First-principles data

At the r2SCAN+U, Reuss's bound at 300 K level, Ba3NiTa2O9 [P-3m1, No. 164] shows a bulk modulus at 300 K (Reuss average, r2SCAN+U) of 146.6 GPa. At the r2SCAN+U, Reuss's bound at 300 K level, Na2O [Fm-3m, No. 225] shows a bulk modulus at 300 K (Reuss average, r2SCAN+U) of 47.3 GPa. Experiment gives it a bulk modulus of 55.6 GPa (synchrotron powder X-ray diffraction in a diamond anvil cell). At the r2SCAN+U, Reuss's bound at 300 K level, SrCu3O4 [Cmmm, No. 65] shows a bulk modulus at 300 K (Reuss average, r2SCAN+U) of 66.7 GPa. According to r2SCAN+U, Reuss's bound at 300 K, cochromite (CoCr2O4) has a bulk modulus at 300 K (Reuss average, r2SCAN+U) of 192.0 GPa. When it is measured, the bulk modulus is 209 GPa (powder, synchrotron XRD in diamond anvil cell). At the r2SCAN+U, Reuss's bound at 300 K level, MgV2O5 [Cmcm, No. 63] shows a bulk modulus at 300 K (Reuss average, r2SCAN+U) of 104.8 GPa.